formula & space group & expt. & method & remark & bulk modulus [GPa] \\
\hline
orthorhombic caesium nitrite & Amm2, no. 38 & - & DFT-PBEsol & - & 17 \\
tetragonal Mg$_8$Cu$_2$AlZn & P422, no. 89 & - & DFT-HSE06 & - & 51 \\
hexagonal YCu$_2$Zn$_3$ & P6/mmm, no. 191 & - & SevenNet-l3i5 (machine-learned potential) & - & 91 \\
calcium dicarbide-II & - & CaC2 (CaC2-I, tetragonal, I4/mmm): bulk modulus = 62 GPa (powder, in situ high-pressure XRD) & DFT-r2SCAN & - & 56 \\
In7NAs6 & R3m & - & DFT-PBEsol & - & 59 \\
orthorhombic Ga$_5$AlN$_6$ & Cmmm, no. 65 & - & DFT-HSE06 & - & 256 \\
orthorhombic Sc$_3$HfN$_4$ & Cmmm, no. 65 & - & MACE-MPA-0 (machine-learned potential) & - & 217 \\
hexagonal Zr$_6$Ge$_2$Al & P-62m, no. 189 & - & PET-OMAD-S (machine-learned potential) & - & 108 \\
GaAl4Sb5 & I-4 & - & PET-MAD-S 1.6 (machine-learned potential) & - & 51 \\
rhombohedral Zn$_3$CdC$_4$N$_8$ & R-3m, no. 166 & - & DFT-PBEsol & - & 115 \\
monoclinic C$_2$SbO$_3$ & C2/m, no. 12 & - & rVV10 & doubtful: it relaxed to a cell whose proportions differ from the given one's by over 8% & 42 \\
cubic TaCu$_3$ & Fm-3m, no. 225 & - & MACE-MPA-0 (machine-learned potential) & - & 192 \\
cubic YRu & Pm-3m, no. 221 & - & HSEsol+SOC & - & 130 \\
monoclinic calcium aluminum silicon nitride & P2$_1$, no. 4 & - & PET-MAD-S 1.6 (machine-learned potential) & - & 172 \\
LaNiSb & F-43m & - & DFT-r2SCAN & - & 84 \\
tetragonal BaScZn & P4/mmm, no. 123 & - & DFT-PBEsol & - & 31 \\